Computed values

LDA gives InTe (space group P63/mmc) (remark: doubtful) an average v$_F$ of 6.962 10⁵ m/s.
PET-OMAD-S (machine-learned potential) predicts that Sc$_3$GaAl$_2$N$_6$ (space group Cm) has a Voigt–Reuss–Hill shear modulus of 64.71 GPa, a modulus of elasticity (Hill average) of 171.0 GPa, a ν$_{VRH}$ of 0.321, a polycrystalline longitudinal elastic wave velocity v$_l$ of 8.020 km/s, a transverse sound velocity v$_t$ of the polycrystalline aggregate of 4.117 km/s and a Debye temperature from elastic wave velocities of 592.8 K.
PBE predicts that AuB$_3$Sb$_3$ (space group Pm) has a DOS near E$_F$ (about ±0.2 eV) of 0.374 states/eV per atom.
PBEsol predicts that SiGe$_5$N$_8$ (space group Pm) has a mean atomic volume of 12.2 A^3/atom.
HSE06 predicts that a 2D form of Mo$_2$Se$_2$STe has a calculated bandgap of 1.90 eV.
r2SCAN gives InGe (space group I$\bar{4}$m2) a DOS near E$_F$ (about ±0.2 eV) of 0.465 states/eV per atom and an average v$_F$ of 10.64 10⁵ m/s.
RPBE predicts that Zr$_4$Co$_4$Sb$_3$As (space group P$\bar{4}$3m) (remark: doubtful) has an electron effective mass of 1.97 m₀.
PBEsol0 predicts that α-cesium tin bromide has a calculated bandgap of 1.95 eV.
HSE06@PBE gives WSSe (space group P$\bar{3}$m1) a calculated bandgap of 1.16 eV. When WSSe (P3m1) is measured, the optical gap is 1.9 eV (film, 1 layer, 0 K, photoluminescence).
SevenNet-0 (machine-learned potential) predicts that TiNiCd (space group P$\bar{6}$2m) (remark: doubtful: it relaxed to a cell whose proportions differ from the given one's by over 8%; without LO-TO splitting) has a highest phonon wavenumber at q = 0 (without LO–TO splitting) of 221 cm-1.
PBE gives tetragonal SrHfO3 (space group I4/mcm) a formation energy per atom of -3.32 eV atom⁻¹. In experiments on SrHfO3 (Pnma), the formation enthalpy is -426.26 kcal/mol (298 K).
SCAN predicts that Pb2SnTiO6 (space group R3m) (remark: doubtful: it includes the strain energy of another functional's geometry) has a formation energy per atom of -2.10 eV atom⁻¹.
RPBE+D3 gives β-cesium chloride a calculated bandgap of 5.37 eV. Experimentally, CsCl (Pm-3m) has a band gap of 8.3 eV.
SevenNet-l3i5 (machine-learned potential) gives Be$_4$ReGa (space group F$\bar{4}$3m) (under uniaxial strain of +3% in the [111] direction, other dimensions fixed) a strain energy of 1.573 meV/atom and an applied uniaxial stress (σ > 0 for tension) of 3.260 GPa.
GFN1-xTB (tight binding) predicts that SnSiGe2 (space group R3m) (+1.6% biaxial strain in the (0001) plane) has a strain energy of 4.508 meV/atom and an average in-plane normal stress (+ tensile, − compressive) of 1.782 GPa.
PBEsol gives Hf$_3$Ta$_3$BC$_5$ (space group Cm) a mean atomic volume of 11.7 A^3/atom.
r2SCAN gives TiMoN$_2$ (space group P$\bar{6}$) (under uniaxial strain of +2% in the [11$\bar{2}$0] direction, other dimensions fixed) (remark: doubtful) a DOS near E$_F$ (about ±0.4 eV) of 0.217 states/eV per atom.
LDA predicts that VSbO$_5$ (space group Amm2) has a formation energy per atom of -2.00 eV atom⁻¹.
PBEsol predicts that LiZn$_2$ (space group P6/mmm) has a C13 of 16.50 GPa, a C33 of 112.6 GPa, a C44 of 17.40 GPa, a ν$_{VRH}$ of 0.263, a polycrystalline longitudinal elastic wave velocity v$_l$ of 4.378 km/s and a transverse sound velocity v$_t$ of the polycrystalline aggregate of 2.484 km/s.
PET-OMat-S (machine-learned potential) predicts that La3YTi4O12 (space group Im-3m) has a mean atomic volume of 12.3 A^3/atom.
PBE predicts that TiPtSiGe (space group Pmn2$_1$) (+1% [100] uniaxial strain) (remark: doubtful: the average over energy may be far from the value at the Fermi level itself, and can even change the other way) has a DOS near E$_F$ (about ±0.2 eV) of 0.412 states/eV per atom.
PBE predicts that HfZr$_2$TiSi$_4$ (space group Pm) (+1% [001] uniaxial strain) has an a-axis lattice constant of 6.876 angstrom, a lattice constant b of 3.756 angstrom, a cell length c of 10.55 angstrom, a mass per unit volume of 6.350 g/cm^3, a ⟨d$_{NN}$⟩ of 2.578 angstrom and a shortest bond length from Hf to its first coordination sphere of 2.681 angstrom.
HSE06@PBE predicts that Ga6AlAs6Sb (space group Cm) (at 4 GPa) has a calculated lowest direct bandgap of 1.415 eV.
WC gives NiIn$_2$ (space group P$\bar{3}$m1) a DOS near E$_F$ (about ±0.2 eV) of 0.618 states/eV per atom and an average v$_F$ of 5.914 10⁵ m/s.
PBEsol predicts that Ba$_3$ZrTi$_2$O$_9$ (space group Amm2) ((001) plane strained biaxially by +1%) has a strain energy of 2.810 meV/atom and an average in-plane normal stress (+ tensile, − compressive) of 3.352 GPa.
LDA predicts that GaIn2As2Sb (space group P3m1) has a wavenumber of the lowest-lying optical phonon at the Brillouin zone centre (negative if imaginary) of 31.91 cm-1.
PBEsol gives cesium silver bismuth bromide double perovskite an a-axis lattice constant of 11.19 angstrom, a mass per unit volume of 5.038 g/cm^3, a ⟨d$_{NN}$⟩ of 3.002 angstrom, a shortest bond length from Cs to its first coordination sphere of 3.956 angstrom and a longest Cs bond length in the first coordination shell of 3.956 angstrom. Experiment gives it a = 11.29 Å (293 K, powder X-ray diffraction).
HSEsol predicts that a sheet of ScInSb2Se6 (remark: doubtful) has an ionisation energy of 5.63 eV.
MACE-MPA-0 (machine-learned potential) predicts that Ti$_3$PtSi$_4$ (space group Pm) has a Voigt–Reuss–Hill shear modulus of 45.00 GPa and a modulus of elasticity (Hill average) of 121.1 GPa.
PBE predicts that silver selenide (Ag$_2$Se) (space group I4/mmm) ((001)-plane biaxial strain: +1%, cell clamped out of plane) (remark: without LO-TO splitting) has a highest phonon wavenumber at q = 0 (without LO–TO splitting) of 66 cm-1.
PBEsol+D3(BJ) predicts that 3C-SiC (space group F-43m) (at 6 GPa) has a mean atomic volume of 9.9 A^3/atom. Measurements on SiC (F-43m) at ambient pressure find a volume of 10.35 Å³/atom (diffraction).
PBEsol predicts that MgCdNF (space group P3m1) has an a-axis lattice constant of 3.509 angstrom, a cell length c of 5.735 angstrom, a mass per unit volume of 4.608 g/cm^3, a ⟨d$_{NN}$⟩ of 2.046 angstrom, a shortest bond length from F to its first coordination sphere of 2.030 angstrom and a longest F bond length in the first coordination shell of 2.030 angstrom.